- Fe₆CoPt₂Ni (P4mm, No. 99), at a pressure of 2.5 GPa: SevenNet-l3i5 (machine-learned potential) mean atomic volume 12.2 Å^3/atom
- C₆H₂Br₂N₂O (P2₁2₁2₁, No. 19): HSE06+D3 mean atomic volume 14.8 Å^3/atom; vs measured: volume 13.87 Å³/atom (200 K, diffraction)